DFT results

SrSn2 (P6_3/mmc) was studied in linear response in PBEsol, where its electron-phonon coupling constant λ equals 0.57.

LiTaB4 (P6/mmm) was studied in linear response in PBEsol, where its electron-phonon coupling constant λ equals 0.19.

Within linear response in PBEsol, La2SeI (R-3m) is found to have an electron-phonon coupling constant λ of 0.56.

Within linear response in PBEsol, Tc2Pd4N (P3m1) is found to have an electron-phonon coupling constant λ of 0.41.

KBaCu2P2 (P-3m1) was studied in linear response in PBEsol, where its electron-phonon coupling constant λ equals 0.22.

Within linear response in PBEsol, LiPdAl2 (Fm-3m) is found to have an electron-phonon coupling constant λ of 0.27.

Ba4AgPbP (P4/mmm) was studied in linear response in PBEsol, where its electron-phonon coupling constant λ equals 0.33.

Within linear response in PBEsol, Th2ZnSi3 (P-6m2) is found to have an electron-phonon coupling constant λ of 0.36.

Within linear response in PBEsol, SrNiAl2Si (I4mm) is found to have an electron-phonon coupling constant λ of 0.31.

Experiment gives AuBe (P213) an electron–phonon coupling constant of 0.54 (cubic FeSi-type B20, by McMillan's formula, specific heat and McMillan inversion). FeSi-type AuBe was studied in linear response in PBEsol, where its electron-phonon coupling constant λ equals 0.60.

Within linear response in PBEsol, SrMo2N2 (R-3m) is found to have an electron-phonon coupling constant λ of 0.90.

Ag2CdZn (P4/mmm) was studied in linear response in PBEsol, where its electron-phonon coupling constant λ equals 0.29.

Within linear response in PBEsol, Ti2TcPd (Fm-3m) is found to have an electron-phonon coupling constant λ of 0.39.

Within linear response in PBEsol, SrPd2Cd2 (I4/mmm) is found to have an electron-phonon coupling constant λ of 0.19.

Within linear response in PBEsol, HfTiTc (I4mm) is found to have an electron-phonon coupling constant λ of 0.95.

NaAgIn4Pb (P4/mmm) was studied in linear response in PBEsol, where its electron-phonon coupling constant λ equals 0.99.